With PET-OMat-S (machine-learned potential), we obtain for wurtzite zinc telluride (ε_[11-20] = +0.75%, uniaxial) an atomic volume of 29.7 Å³/atom. Experimentally, unstrained ZnTe (P63mc) has a volume of 27.59 Å³/atom (diffraction).
Calculations on Ru3W5 (Cmmm) with WC (remark: doubtful: it includes the strain energy of another functional's geometry) yield an E_f of 0.10 eV per atom.
Calculations on Ni5Ag (Pmmm) (same cell size and shape as AgCu5) with DFT-PBEsol yield a net magnetic moment μ of 0.50 μB per atom.
Calculations on Ga2Na2O2SSe (Pm) (under biaxial strain of +2% in the (001) plane) with TASK yield a calculated band gap of 4.17 eV.
With WC, we obtain for Mo2SiGe3 (Amm2) an atomic volume of 14.5 Å³/atom.
Calculations on InTiPt6 (P4/mmm) with r2SCAN+SOC yield an average DOS within approximately ±0.2 eV of the Fermi level of 0.500 states/eV per atom.
With DFT-r2SCAN, we obtain for AgPtTi6 (Pm-3) a density of 7.533 g/cm3, an average distance from each atom to its closest neighbor of 2.566 Å, an a-axis lattice constant of 5.067 Å and a mean distance between the titanium site and the 14 closest atoms of 2.944 Å.
With DFT-PBEsol, we obtain for NiPtCoMn (Pmmm) (under biaxial strain of -1.5% in the (001) plane) an atomic volume of 11.7 Å³/atom.